{"formula": "MoZrTi2C4", "sg": "C2/m", "case": "under biaxial strain of +0.75% in the (001) plane", "xc": "DFT (PBEsol)", "mean atomic volume [Å³/atom]": 10.7}
{"formula": "Pb2SbAuTe5", "sg": "P3m1", "xc": "rev-vdW-DF2", "electronic density of states near the Fermi level (within about 0.2 eV) [states/eV per atom]": 0.679}
{"formula": "AlIn2PAs2", "sg": "Cm", "case": "+1.6% uniaxial strain parallel to [010]", "xc": "vdW-DF", "CBM effective mass [m_0]": 0.08}
{"formula": "zinc-blende AlP", "sg": "F-43m", "case": "-0.75% uniaxial strain along [001]", "xc": "PET-MAD-S 1.6+D3(BJ) (machine-learned potential)", "E_strain [meV/atom]": 0.261, "uniaxial stress (tension positive) [GPa]": -0.591}
{"formula": "Ba2ScNbO6", "sg": "Pmm2", "xc": "HSE06 hybrid DFT", "calculated direct band gap [eV]": 2.482}
{"formula": "PtRu", "sg": "R-3m", "xc": "DFT (PBEsol)", "remark": "without LO-TO splitting", "top zone-centre optical mode [cm-1]": 218}
{"formula": "SnTi2GeO8", "sg": "Cmm2", "xc": "DFT (PBEsol)", "bulk modulus K [GPa]": 222}
{"formula": "GeSi4C5", "sg": "R3m", "xc": "PET-OMAD-S+D3(BJ) (machine-learned potential)", "Hill-averaged shear modulus G_H [GPa]": 169.7, "modulus of elasticity (Hill average) [GPa]": 402.2, "C11 [GPa]": 461.6, "C12 [GPa]": 115.3, "C13 [GPa]": 60.22, "C33 [GPa]": 519.7}
{"formula": "In5BN6", "sg": "P31m", "xc": "GFN1-xTB (tight binding)", "Hill-averaged shear modulus G_H [GPa]": 41.22, "modulus of elasticity (Hill average) [GPa]": 108.6, "C11 [GPa]": 161.5, "C12 [GPa]": 73.98, "C13 [GPa]": 62.76, "C33 [GPa]": 168.4}
{"formula": "MgS2", "sg": "R-3m", "case": "+4.5% shear strain between [0001] and [1-100]", "xc": "DFT (PBEsol)", "average nearest-neighbor distance [Å]": 2.247, "shortest bond length from Mg to its first coordination sphere [Å]": 2.566, "distance from Mg to its farthest first-shell neighbor [Å]": 2.607}
{"formula": "Zn5MgO6", "sg": "R3", "xc": "rigid-ion Morse (force field)", "C44 [GPa]": 42.48, "Poisson's ratio (Hill)": 0.381, "polycrystalline longitudinal elastic wave velocity v_l [km s⁻¹]": 6.068, "transverse sound velocity v_t of the polycrystalline aggregate [km s⁻¹]": 2.660, "Debye temperature derived from elastic moduli [K]": 393.9}
{"formula": "MoWSe4", "sg": "P-6m2", "case": "under biaxial strain of +1.6% in the (0001) plane", "xc": "GFN1-xTB (tight binding)", "calculated VBM–CBM gap [eV]": 0.84, "experiment": "Mo0.5W0.5Se2 (monolayer, P63/mmc): optical gap = 1.65 eV (monolayer, 12 K, photoluminescence)"}